## Ga2Se3 (I41md, no. 109), -1.2% biaxial strain in the (001) plane
HSE06 results
computed smallest direct gap: 2.776 eV
measured: unstrained Ga2Se3 (α, sphalerite, F-43m): smallest direct gap = 2.1 eV

## AgAlSe2 (P-4m2)
HISS results
computed smallest direct gap: 2.317 eV
measured: AgAlSe2 (I-42d): band gap = 2.55 eV